DFT results

GaAlS3 (space group Cm), keeping the GaAlSe3 lattice by HSE06@PBE => calculated lowest direct band-gap energy E_dir 1.240 eV
Pb2ZrNbO6 (space group P4/mmm), external pressure of 5 GPa by DFT (PBEsol) => density of states within about 0.2 eV of the Fermi energy 0.346 states/eV per atom
wurtzite ZnSe (space group P63mc), started as wurtzite by DFT (PBEsol) => average volume per atom 22.4 A^3/atom; vs experimental value: volume 22.39 Å³/atom (diffraction)
ordered Sn0.75Si0.25 (space group P-4m2) by DFT-LDA => E_f 0.10 eV/atom
ordered Hf0.25Zr0.5Ti0.25O2 (space group Cm) by SCAN => calculated lowest direct band-gap energy E_dir 3.510 eV
MoGe (space group P2_13), +1% equibiaxial strain in (001) by DFT (PBE) => average volume per atom 15.8 A^3/atom
Hf2TiO6 (space group I4/mmm), external pressure of 4 GPa by r2SCAN meta-GGA => average volume per atom 10.1 A^3/atom
NbP (space group I41md) by PET-MAD-S 1.6 (machine-learned potential) => E_f -1.11 eV/atom